We ran HSE06 on Cd substituting for Li in LiAuS [Fddd] (1 in 8) (remark: doubtful: the moment doesn't fit the electron count, so bands are partly filled on this k-mesh) and found that its calculated largest gap near E<sub>F</sub> is 1.573 eV, its calculated energy gap between occupied and unoccupied states is 0.000 eV, its total spin magnetic moment of the cell is 0.747 μ_B and its maximum atom-resolved spin moment is 0.165 μ_B.
We ran PBEsol on GaVC2 [R3m] and found that its calculated largest gap near E<sub>F</sub> is 0.508 eV and its calculated energy gap between occupied and unoccupied states is 0.508 eV.
When a molybdenum-on-niobium substitution in BiNbLi<sub>2</sub>O<sub>6</sub> [R3, no. 146] (1 in 4) is calculated with LDA+U, the calculated largest gap near E<sub>F</sub> is 1.413 eV and the calculated energy gap between occupied and unoccupied states is 0.000 eV.
We ran HSE06@PBE on a neutral mercury-on-zinc antisite in ordered Hg<sub>0.5</sub>Zn<sub>0.5</sub>S [P3m1, no. 156] (36-atom cell) and found that its calculated largest gap near E<sub>F</sub> is 1.447 eV and its calculated energy gap between occupied and unoccupied states is 1.447 eV.
When a mercury-on-aluminum substitution (site 1 of 2) in Al<sub>2</sub>GaSc<sub>3</sub>N<sub>6</sub> [P1, no. 1] (1 in 4) is calculated with r²SCAN0, the calculated largest gap near E<sub>F</sub> is 1.764 eV and the calculated energy gap between occupied and unoccupied states is 0.000 eV.
When a neutral titanium self-interstitial in ordered Zr<sub>0.25</sub>Ti<sub>0.75</sub>O<sub>2</sub> [Pm, no. 6] (24-atom cell) is calculated with PBEsol, the calculated largest gap near E<sub>F</sub> is 2.749 eV and the calculated energy gap between occupied and unoccupied states is 0.000 eV.
When a phosphorus-on-sulfur substitution (site 3 of 4) in CdPb<sub>4</sub>S<sub>4</sub>Se [Cm, no. 8] (8.33% P) is calculated with PBE, the calculated largest gap near E<sub>F</sub> is 0.651 eV and the calculated energy gap between occupied and unoccupied states is 0.000 eV.
When zincblende zinc(II) oxide is calculated with r²SCAN+D4, the calculated largest gap near E<sub>F</sub> is 1.141 eV and the calculated energy gap between occupied and unoccupied states is 1.141 eV. As measured, it has a band gap of 3.27 eV (zinc blende).
We ran HSE06@PBE on a neutral aluminum-on-gallium antisite in Al<sub>2</sub>GaP<sub>2</sub>As [Imm2, no. 44] (30-atom cell) and found that its calculated largest gap near E<sub>F</sub> is 2.104 eV and its calculated energy gap between occupied and unoccupied states is 2.104 eV.
When Al<sub>2</sub>In<sub>3</sub>ScN<sub>6</sub> [P3m1, no. 156] is calculated with HSE06, the calculated largest gap near E<sub>F</sub> is 1.882 eV and the calculated energy gap between occupied and unoccupied states is 1.882 eV.
When a neutral H interstitial in CuAu-ordered GaAlN2 [P-4m2] (32-atom cell) is calculated with AM05, the calculated largest gap near E<sub>F</sub> is 2.800 eV and the calculated energy gap between occupied and unoccupied states is 0.000 eV.
We ran HSEsol on ordered Ge<sub>0.75</sub>Si<sub>0.25</sub> [Imm2, no. 44] and found that its calculated largest gap near E<sub>F</sub> is 0.694 eV and its calculated energy gap between occupied and unoccupied states is 0.694 eV.
We ran r2SCAN on neutral oxygen at an interstitial site in B<sub>3</sub>NP<sub>2</sub> [Imm2, no. 44] (30-atom cell) and found that its calculated largest gap near E<sub>F</sub> is 0.895 eV and its calculated energy gap between occupied and unoccupied states is 0.895 eV.
We ran LDA on a chlorine-on-sulfur substitution (site 2 of 4) in Zn<sub>3</sub>BeS<sub>4</sub> [P3m1, no. 156] (1 in 16) (remark: doubtful: the cell, or its vacuum, may be too small for this result) and found that its calculated largest gap near E<sub>F</sub> is 1.553 eV.
When a nitrogen-on-oxygen substitution (4-fold site) in A-gadolinia (16.7% N) is calculated with LDA, the calculated largest gap near E<sub>F</sub> is 2.100 eV and the calculated energy gap between occupied and unoccupied states is 0.000 eV. In the lab, undoped Gd2O3 (Ia-3) shows a band gap of 5.4 eV (at an unstated temperature).
We ran PBEsol on ilmenite-type zinc metastannate and found that its calculated largest gap near E<sub>F</sub> is 1.408 eV and its calculated energy gap between occupied and unoccupied states is 1.408 eV. Experiment gives it an optical gap of 3.7 eV (at an unstated temperature, by optical absorption).
We ran WC on a zinc-on-aluminum substitution (site 2 of 2) in AlGaInAs<sub>3</sub> [P3m1, no. 156] (12.5% Zn) and found that its calculated largest gap near E<sub>F</sub> is 0.206 eV and its calculated energy gap between occupied and unoccupied states is 0.000 eV.
We ran PBE on a neutral In vacancy in ScInCS [P3m1] (36-atom cell) and found that its calculated largest gap near E<sub>F</sub> is 0.617 eV and its calculated energy gap between occupied and unoccupied states is 0.000 eV.
When a silver-on-magnesium substitution (site 1 of 3) in Mg<sub>4</sub>H<sub>7</sub>F [Amm2, no. 38] (1 in 8) is calculated with HSE03, the calculated largest gap near E<sub>F</sub> is 2.642 eV, the calculated energy gap between occupied and unoccupied states is 0.948 eV, the total spin magnetic moment of the cell is 1 μ_B and the maximum atom-resolved spin moment is 0.276 μ_B.
When CuAu-ordered AlGaAs2 [P-4m2] is calculated with PBE+D3(BJ), the calculated largest gap near E<sub>F</sub> is 0.849 eV and the calculated energy gap between occupied and unoccupied states is 0.849 eV.
We ran r2SCAN on ordered Hf<sub>2</sub>TiSi<sub>0.5</sub>Ge<sub>0.5</sub>O<sub>8</sub> [P-4m2, no. 115] and found that its calculated largest gap near E<sub>F</sub> is 4.243 eV and its calculated energy gap between occupied and unoccupied states is 4.243 eV.
We ran LDA on an oxygen-on-nitrogen substitution (site 1 of 6) in Al<sub>4</sub>GaInN<sub>6</sub> [Cm, no. 8] (1 in 24) and found that its calculated largest gap near E<sub>F</sub> is 2.092 eV and its calculated energy gap between occupied and unoccupied states is 0.000 eV.
When a mercury-on-cadmium substitution in cadmium telluride (1 in 16) is calculated with HSE06@PBE, the calculated largest gap near E<sub>F</sub> is 1.223 eV and the calculated energy gap between occupied and unoccupied states is 1.223 eV. In experiments on undoped CdTe (cubic, F-43m), the band gap is 1.44 eV (direct).
We ran HSE06@PBE on a neutral O interstitial in SnGeSi2O8 [C2] (24-atom cell) and found that its calculated largest gap near E<sub>F</sub> is 4.401 eV and its calculated energy gap between occupied and unoccupied states is 4.401 eV.
We ran r2SCAN on Ge<sub>11</sub>Si [P3m1, no. 156] and found that its calculated largest gap near E<sub>F</sub> is 0.471 eV and its calculated energy gap between occupied and unoccupied states is 0.471 eV.
When Rb2MnTe2 [C2/c] is calculated with PBEsol, the calculated largest gap near E<sub>F</sub> is 0.843 eV and the calculated energy gap between occupied and unoccupied states is 0.843 eV.
We ran HSE06@PBE on a neutral sulfur self-interstitial in Sb<sub>6</sub>SSe<sub>4</sub>Te<sub>4</sub> [Cm, no. 8] (30-atom cell) and found that its calculated largest gap near E<sub>F</sub> is 0.561 eV and its calculated energy gap between occupied and unoccupied states is 0.561 eV.
We ran PBE+D4 on ordered Cd<sub>0.5</sub>Hg<sub>0.5</sub>S<sub>0.5</sub>Te<sub>0.5</sub> [P2, no. 3] and found that its calculated largest gap near E<sub>F</sub> is 0.454 eV and its calculated energy gap between occupied and unoccupied states is 0.454 eV.
When ordered AlTa<sub>0.5</sub>Nb<sub>0.5</sub>O<sub>4</sub> [Pnc2, no. 30] is calculated with HSE06, the calculated largest gap near E<sub>F</sub> is 4.518 eV and the calculated energy gap between occupied and unoccupied states is 4.518 eV.
We ran PBE on SnSi<sub>6</sub>C<sub>7</sub> [R3m, no. 160] and found that its calculated largest gap near E<sub>F</sub> is 0.713 eV and its calculated energy gap between occupied and unoccupied states is 0.713 eV.
When the neutral oxygen vacancy (next to 1 Mg and 3 Zn) in ordered Mg<sub>0.5</sub>Zn<sub>0.5</sub>O [Ima2, no. 46] (32-atom cell) is calculated with PBE0@PBE, the calculated largest gap near E<sub>F</sub> is 3.105 eV and the calculated energy gap between occupied and unoccupied states is 3.105 eV. When Mg0.5Zn0.5O (alloy, P63mc) is measured, the band gap is 4.5 eV (film).
When zincblende boron nitride is calculated with HSE06, the calculated largest gap near E<sub>F</sub> is 5.806 eV and the calculated energy gap between occupied and unoccupied states is 5.806 eV. Experimentally, it has a band gap of 6.4 eV (zincblende, 300 K, indirect).